Simulation summary

Calculations on Cu2LiSi [Fm-3m] with PBE yield a mean atomic volume of 11.9 Å3/atom. Experiment gives Cu2LiSi (Fm-3m) a volume of 12.04 Å³/atom (diffraction).

Calculations on BeSiO3 [Aem2] with r2SCAN0 yield a magnetic moment of 0.00 μ_B/atom.